DFT results

## orthorhombic tantalum(V) oxide (Pbam, orthorhombic)
r²SCAN results
cell volume per atom: 17 Å3/atom
expt.: Ta2O5 (Pmmm): volume 12.73 Å³/atom (diffraction)

## tetragonal Pt₇Co (I4/mmm, tetragonal)
GGA-PBEsol results
remark: not the ground state
ΔH_f: 0.0 eV/atom